{"formula": "thallium(I) orthovanadate (Tl3VO4)", "sg": "Imm2", "case": "+1.5% [100] uniaxial strain", "xc": "DFT (PBEsol)", "cell volume per atom [A^3/atom]": 19.2}
{"formula": "ZrTaP", "sg": "P-62m", "xc": "rMS-RPBEl", "cell volume per atom [A^3/atom]": 16.8}
{"formula": "CsRbK4Te2H2", "sg": "I4/mmm", "xc": "AM05", "cell volume per atom [A^3/atom]": 33.0}
{"formula": "Ba2RuRhGe2", "sg": "P-4m2", "xc": "PET-MAD-S 1.6 (machine-learned potential)", "cell volume per atom [A^3/atom]": 25.7}
{"formula": "Cs4Cd2Se3S", "sg": "Cm", "xc": "r2SCAN+D3(BJ)-ATM", "cell volume per atom [A^3/atom]": 37.3}
{"formula": "Hf8Rh2AgAu", "sg": "I4/mmm", "case": "-2% biaxial strain parallel to (110)", "xc": "HSE06 hybrid DFT", "cell volume per atom [A^3/atom]": 19.3}
{"formula": "ScAs3Se6", "sg": "R3m", "xc": "HSE06+D3(BJ)", "cell volume per atom [A^3/atom]": 21.8}
{"formula": "Cd2HgMnS4", "sg": "R3m", "xc": "DFT (PBEsol)", "remark": "not the ground state", "cell volume per atom [A^3/atom]": 23.9}
{"formula": "InAl3N3P", "sg": "Pm", "xc": "DFT (PBEsol)", "cell volume per atom [A^3/atom]": 13.6}
{"formula": "cubic aluminum nitride", "sg": "F-43m", "case": "+3% biaxial strain parallel to (001)", "xc": "DFT (PBEsol)", "cell volume per atom [A^3/atom]": 10.7, "observed": "unstrained AlN (P63mc): volume 10.43 Å³/atom (diffraction)"}
{"formula": "SrV2O6", "sg": "C2/m", "case": "at 4 GPa", "xc": "rev-vdW-DF2", "cell volume per atom [A^3/atom]": 12.6, "observed": "SrV2O6 (Pnma) at ambient pressure: volume 12.49 Å³/atom (diffraction)"}
{"formula": "Tl3AsSe3", "sg": "R3m", "case": "at 1 GPa", "xc": "r2SCAN meta-GGA", "cell volume per atom [A^3/atom]": 28.8, "observed": "Tl3AsSe3 (R3m) at ambient pressure: volume 28.50 Å³/atom (diffraction)"}
{"formula": "HgZnSeS", "sg": "Cc", "xc": "HSE06 hybrid DFT", "cell volume per atom [A^3/atom]": 24.3}
{"formula": "Ga3P2As", "sg": "P3m1", "case": "-1.5% biaxial strain parallel to (0001)", "xc": "GFN1-xTB (tight binding)", "cell volume per atom [A^3/atom]": 22.5}
{"formula": "KMg4Sb3", "sg": "P4/mmm", "case": "pressurized to 2 GPa", "xc": "HISS+SOC", "cell volume per atom [A^3/atom]": 28.6}
{"formula": "AgHg2AlTe4", "sg": "I-42m", "case": "at 6 GPa", "xc": "r2SCAN0", "cell volume per atom [A^3/atom]": 29.4}